First-principles data

Cd3SSe2 (I-4m2); revPBE+D3(BJ); B0 53 GPa
Co₈PdMg₃ (P4̄m2); SevenNet-l3i5 (machine-learned potential); formation energy per atom -0.04 eV/atom
PbMg₃S₄ (Pm3̄m); PET-OMat-S (machine-learned potential); Hill shear modulus 40.26 GPa; isotropic Young's modulus in the Voigt–Reuss–Hill (VRH) scheme 99.86 GPa; C11 134.1 GPa; C12 28.98 GPa; C44 33.66 GPa
hexagonal ZnS; PET-OMat-S (machine-learned potential); C44 30.06 GPa; vs expt.: C44 29 GPa (single crystal, ultrasonic)